Simulation summary

Q: What does r2SCAN give for ordered Nb₀.₅Ta₀.₅Mo₂ (space group P3m1, No. 156)?
A: The V/N is 16.3 Å^3/atom.

Q: What does r2SCAN+D3(BJ) give for ZrTa₃SiGe₃Te₄ (space group Cm, No. 8)?
A: The V/N is 21.9 Å^3/atom.

Task: estimate the r2SCAN+D3(BJ) result for GeO2 (space group I41/amd).
Answer: V/N 10.4 Å^3/atom
When GeO2 (P42/mnm) is measured, the volume is 9.22 Å³/atom (diffraction).

Task: estimate the PET-MAD-S 1.6 (machine-learned potential) result for ordered Ir₃Si₀.₅Ge₀.₅ (space group I-42m, No. 121).
Answer: V/N 14.0 Å^3/atom

Q: What does HISS give for Ga₂GeSe (space group I-42d, No. 122)?
A: The elastic-constant Debye temperature TD is 321.3 K.

Q: What does PBEsol give for CaLaZnCu (space group P3m1)?
A: The near-Fermi-level density of states (DOS, window half-width ≈ 0.2 eV) is 0.865 states/eV per atom, the polycrystalline shear modulus in the Voigt-Reuss-Hill approximation is 22.26 GPa, the VRH-averaged elastic modulus E is 57.98 GPa, the stiffness matrix element C11 is 78.98 GPa, the stiffness matrix element C12 is 34.48 GPa and the stiffness matrix element C13 is 23.12 GPa.

Task: estimate the r2SCAN+D3(BJ) result for Cd₆S₅Se (space group P31m, No. 157).
Answer: hole effective mass mh* harmonically averaged over directions 0.397 m_0

Q: What does PBEsol give for GaB4As3PSb (space group P1) (-0.8% uniaxial strain along [100])?
A: The V/N is 15.4 Å^3/atom.

Q: What does AK13 give for Zn₂PbGeP₄ (space group I-4, No. 82)?
A: The conduction-band effective mass is 0.26 m_0.

Task: estimate the r2SCAN result for YPd2Ge2 (space group I4/mmm) (-0.5% uniaxial strain along [100]) (remark: without LO-TO splitting).
Answer: highest phonon wavenumber at q = 0 (without LO–TO splitting) 263 cm-1

Q: What does SevenNet-0 (machine-learned potential) give for ordered VMo₀.₅W₀.₅ (space group Pmmm, No. 47)?
A: The frequency of the highest optical mode at Γ in the computed cell is 215.5 cm-1.

Q: What does OFR2 give for NbC (space group Amm2, No. 38)?
A: The near-Fermi-level density of states (DOS, window half-width ≈ 0.4 eV) is 0.762 states/eV per atom.

Q: What does PET-OMat-S (machine-learned potential) give for LiHfIrPb (space group F-43m, No. 216)?
A: The polycrystalline shear modulus in the Voigt-Reuss-Hill approximation is 58.02 GPa, the VRH-averaged elastic modulus E is 151.8 GPa, the stiffness matrix element C11 is 180.1 GPa, the stiffness matrix element C12 is 108.0 GPa, the stiffness matrix element C44 is 79.84 GPa and the Hill-averaged Poisson ratio is 0.308.

Q: What does PBEsol give for TaPd₂Pt (space group P4/mmm, No. 123)?
A: The V/N is 15.1 Å^3/atom.

Q: What does r2SCAN give for SrCu₂O₃ (space group Cmmm, No. 65) (at p = 15 GPa)?
A: The V/N is 11.6 Å^3/atom.

Q: What does GAM give for L12 Pt₃Cd ((001) biaxial strain, ε = -1.6%)?
A: The calculated Eg is 0.00 eV.

Q: What does evGW@r2SCAN give for MgC2 (space group P42/mnm)?
A: The calculated direct gap Eg,dir is 5.550 eV.

Q: What does SCAN give for TaSi (space group P213)?
A: The ΔHf is -0.40 eV/atom.

Q: What does PBEsol give for AuGeTaO₅ (space group C2/c, No. 15) (in the unit cell of AgGeTaO₅) (remark: without LO-TO splitting)?
A: The highest phonon wavenumber at q = 0 (without LO–TO splitting) is 902 cm-1.

Q: What does PET-OMat-S (machine-learned potential) give for KLi₂SbSe₄ (space group I-42m, No. 121)?
A: The stiffness matrix element C44 is 10.87 GPa, the Hill-averaged Poisson ratio is 0.299, the longitudinal wave velocity of the polycrystalline aggregate is 3.017 km s⁻¹, the aggregate shear-wave velocity VS is 1.614 km s⁻¹ and the elastic-constant Debye temperature TD is 175.7 K.

Task: estimate the MACE-MPA-0 (machine-learned potential) result for GaAlWO₆ (space group P-31c, No. 163).
Answer: min. optical phonon freq. at Γ (imag. as negative) 97.63 cm-1

Task: estimate the r2SCAN result for In₂Ga₂NAs₃ (space group P3m1, No. 156).
Answer: ΔHf -0.07 eV/atom

Q: What does PET-MAD-S 1.6 (machine-learned potential) give for Tl2CdSnTe3Se (space group Cm)?
A: The min. optical phonon freq. at Γ (imag. as negative) is 25.66 cm-1.

Q: What does HSE06 give for RbCl₂F (space group P4/mmm, No. 123) (uniaxially strained by -0.5% along [100])?
A: The c lattice constant is 7.010 Å, the density ρ is 2.616 g/cm3, the mean NN distance is 2.341 Å, the shortest Cl–neighbor distance in the first coordination shell is 2.028 Å, the maximum first-shell Cl–neighbour separation r_max is 2.028 Å and the mean ε_trans is 0.109 %.

Q: What does r2SCAN give for RhPt4Al5 (space group P4/mmm) (on the lattice of RhNi4Al5)?
A: The near-Fermi-level density of states (DOS, window half-width ≈ 0.2 eV) is 0.355 states/eV per atom.

Q: What does r2SCAN give for zinc-blende CdTe (space group F-43m) (+1.6% uniaxial strain along [110], other dimensions held) (remark: without LO-TO splitting)?
A: The highest phonon wavenumber at q = 0 (without LO–TO splitting) is 133 cm-1.
In experiments on unstrained CdTe (F-43m), the highest zone-centre phonon is 141 cm⁻¹ (Raman scattering).

Q: What does r2SCAN+D3(BJ) give for ZrNb2TaS8 (space group P3m1) (remark: doubtful: two programs disagree under rVV10)?
A: The near-Fermi-level density of states (DOS, window half-width ≈ 0.4 eV) is 0.533 states/eV per atom.

Task: estimate the HSE06 result for SrBiAsO6 (space group P312) (+1.2% biaxial strain in the (0001) plane).
Answer: V/N 14.3 Å^3/atom

Q: What does PET-MAD-S 1.6 (machine-learned potential) give for MgLaPtAu (space group R3m)?
A: The compression modulus is 75 GPa.

Q: What does MACE-MPA-0 (machine-learned potential) give for Ag₂Ru₅ (space group I4/mmm, No. 139) (in the unit cell of Ag₂Cu₅) (remark: without LO-TO splitting)?
A: The highest phonon wavenumber at q = 0 (without LO–TO splitting) is 264 cm-1.

Q: What does r2SCAN give for NiPdP (space group P-62m, No. 189)?
A: The V/N is 12.9 Å^3/atom.

Q: What does evGW0@PBEsol give for Ge₃Si₁₁ (space group I-4m2, No. 119)?
A: The calculated direct gap Eg,dir is 0.881 eV.